spinel MnCr2S4 (Fd-3m): calculated and measured properties

Volume. Calculations give 19.54 Å³/atom with vdW-DF2, 18.42 Å³/atom with r²SCAN, 19.15 Å³/atom with BLYP, 16.25 Å³/atom with DFT-LDA, 18.66 Å³/atom with PBE0, 18.09 Å³/atom with GGA-PBE, 18.14 Å³/atom with HSEsol, 17.5 Å³/atom with vdW-DF-cx, 18.75 Å³/atom with revPBE, 18.68 Å³/atom with HSE, 17.2 Å³/atom with AM05, 18.3 Å³/atom with rVV10, 17.11 Å³/atom with GGA-PBEsol and 17.74 Å³/atom with optB86b-vdW. In the lab it is 18.45 Å³/atom (diffraction).